Computed values

* Zn₉Ir₂Ca in I4₁/amd, Mössbauer signal from 193Ir nuclei: r2SCAN meta-GGA isomer shift against Ir metal (Ir) 0.10 mm/s
* Y2Rh3Sn5 in Cmc21, 119Sn Mössbauer spectrum: r2SCAN meta-GGA mean isomer shift against CaSnO3 or SnO2 1.79 mm/s
* Zn₅PtZr₆ in Immm: r2SCAN meta-GGA states at Fermi level with spin-orbit coupling 0.65 per eV per atom, cohesive energy with spin-orbit coupling 4.24 eV/atom
* matsubaraite (Ti₅Sr₄Si₄O₂₂) in C2/m: r2SCAN meta-GGA elastic constant (C44) 54.6 GPa, elastic constant (C55) 57.5 GPa, elastic constant (C66) 79.4 GPa, elastic constant (C15) -3.8 GPa, elastic constant (C25) -4.1 GPa, elastic constant (C35) -0.5 GPa
* CuYAs₂ in P4/nmm: r2SCAN meta-GGA states at the Fermi level per eV per atom of its element (Y 4d) 0.15, states at the Fermi level per eV per atom of its element (Cu 3d) 0.10, states at the Fermi level per eV per atom of its element (As 4s) 0.024, states at the Fermi level per eV per atom of its element (As 4p) 0.25
* TaNiCa₂O₆ in P2₁/m: r²SCAN+U log moment slope with log volume 1.79, hydrostatic bulk modulus 159 GPa
* CuGeP2 in I-42d: r2SCAN meta-GGA (remark: metallic, and in good metals electrons carry most of the heat) electronic thermal conductivity by Wiedemann Franz at 300 K 23 W/(m K), bulk over shear modulus 3.95, longitudinal sound speed 5.30 km/s, transverse sound speed 2.30 km/s, mean sound speed 2.60 km/s, Debye temperature 292 K, minimum lattice thermal conductivity 0.79 W/(m K)
* SrPdSe₂O₆ in C2/c: r²SCAN + spin-orbit coupling valence spin splitting 0.00 meV, valence spin splitting coefficient α 0.00 eV Å, conduction spin splitting 0.00 meV, conduction spin splitting coefficient α 0.00 eV Å
* La4O3N2 in C2/m: r2SCAN meta-GGA elastic constant (C44) 43.2 GPa, elastic constant (C55) 48.7 GPa, elastic constant (C66) 21.9 GPa, elastic constant (C15) -3.9 GPa, elastic constant (C25) -3.3 GPa, elastic constant (C35) 4.9 GPa
* Pt₃Rh₄Ni₂ in C2/m: r2SCAN meta-GGA formation energy 0.0 eV per atom
* NaBi2SbO6 in R3: r²SCAN shifted to the HSE06 gap refractive index at long wavelengths 2.18, electronic permittivity 4.76, refractive index at 589 nm 2.26, birefringence at long wavelengths 0.045, birefringence at 589 nm 0.056, Abbe number 21
* RhMgCa₂O₆ in C2/m: r2SCAN meta-GGA hole mass (at 24° from [101]) 1.9 m_e, hole mass (along b) 3.5 m_e, hole mass (at 10° from [10−1]) 5.8 m_e
* Rh14CuAl in P4/mmm: r2SCAN meta-GGA nearest neighbours (Rh–Rh) 2.67 Å, nearest neighbours (Rh–Al) 2.68 Å, nearest neighbours (Rh–Cu) 2.68 Å
* Ba3Lu2MoO9 in P-3m1: r2SCAN meta-GGA electrons per atom (filled shells, Mo 4d) 3.4, band centre from the valence band top (filled shells, Mo 4d) -4.73 eV, electrons per atom (filled shells, O 2p) 5.0, band centre from the valence band top (filled shells, O 2p) -2.23 eV
* AgRh₃La₂Sb₄ in P-4m2: r2SCAN meta-GGA density 8.73 g/cm³
* SrCaMn2O6 in I-42m: r²SCAN+U shifted to the HSE06 gap calculated onset above band gap 0.36 eV, onset of direct absorption at 10 per μm 2.56 eV, direct absorption at 589 nm 0.00 per μm, efficiency of an ideal solar cell 0.5 μm thick by direct absorption 12.2 %
* C₁₈H₁₂Br₂S₄ in P2₁/c: r²SCAN+rVV10 shifted to the HSE06 gap refractive index at long wavelengths 2.10, electronic permittivity 4.42, refractive index at 589 nm 2.55, birefringence at long wavelengths 0.294, birefringence at 589 nm 0.814, onset of direct absorption at 1 per μm 2.48 eV
* K₂Pu₃O₁₄Te₂ in P-1: r2SCAN meta-GGA net magnetic moment 0.3 μB per atom
* W₂MgLi₂O₈ in P-1: r2SCAN meta-GGA electrons per atom (filled shells, W 5d) 3.1, band centre from the valence band top (filled shells, W 5d) -4.08 eV, electrons per atom (filled shells, O 2p) 5.0, band centre from the valence band top (filled shells, O 2p) -2.32 eV
* Zn₅Sr₄Ba in P4/mmm: r2SCAN meta-GGA mean Bader basin volume (Ba) 30.5 Å³, mean Bader basin volume (Sr) 22.3 Å³, mean Bader basin volume (Zn) 36.5 Å³
* Mn₄Cu₃O₁₂ in Immm: r²SCAN+U mean Bader charge (Cu) 1.31 e, mean Bader charge (Mn) 2.05 e, mean Bader charge (O) -1.01 e
* CaBr2·4H2O in P-1: r²SCAN+rVV10 formation energy -1.4 eV per atom
* Sr2RhAu3Sn4 in P-4m2: r2SCAN meta-GGA unscreened plasma energy of free electrons 4.86 eV, least unscreened plasma energy over polarisations 3.03 eV, lowest plasmon 12.00 eV, plasmonic quality −ε1/ε2 at 633 nm 0.56, sunlight absorbed by an opaque piece 37 %, daylight through a 10 nm film 39 %
* Zn₂AgMg in Pmmn: r2SCAN meta-GGA bulk modulus 78 GPa
* pyrite-type cobalt ditelluride: r2SCAN meta-GGA volume 22 Å³ per atom [measured: CoTe2 (Pnnm): volume 21.60 Å³/atom (diffraction)]
* C₂₄H₄₆Cl₂P₂Pt in P-1: r²SCAN+rVV10 mean electron effective mass 23.00 electron masses
* ZnPd₆Mg₃ in P2₁/m: r2SCAN meta-GGA states at the Fermi level per eV per atom of its element (Pd 4d) 0.19, states at the Fermi level per eV per atom of its element (Zn 3d) 0.006
* Al₃H₇S in P3m1: r²SCAN+rVV10 shifted to the HSE06 gap refractive index at long wavelengths 1.84, electronic permittivity 3.40, refractive index at 589 nm 1.89, birefringence at long wavelengths 0.113, birefringence at 589 nm 0.129, Abbe number 26
* In₂Pd₂Mg₃ in R-3m: r2SCAN meta-GGA mean Bader basin volume (Mg) 6.9 Å³, mean Bader basin volume (Pd) 31.1 Å³, mean Bader basin volume (In) 25.8 Å³
* Rh2O3(II)-type diiron trioxide: r²SCAN+U elastic constant (C11) 332 GPa, elastic constant (C12) 162 GPa, elastic constant (C13) 153 GPa, elastic constant (C22) 363 GPa, elastic constant (C23) 131 GPa, elastic constant (C33) 345 GPa
* FePt3Cu in C2/c: r2SCAN meta-GGA mean Bader basin volume (Fe) 9.7 Å³, mean Bader basin volume (Pt) 16.9 Å³, mean Bader basin volume (Cu) 10.2 Å³
* RhNi₃Sr₂As₄ in P-4m2: r2SCAN meta-GGA electrons per atom (filled shells, Ni 3d) 8.9, band centre from the Fermi level (filled shells, Ni 3d) -2.10 eV, electrons per atom (filled shells, Rh 4d) 8.5, band centre from the Fermi level (filled shells, Rh 4d) -2.75 eV, electrons per atom (filled shells, As 4s) 1.7, band centre from the Fermi level (filled shells, As 4s) -11.56 eV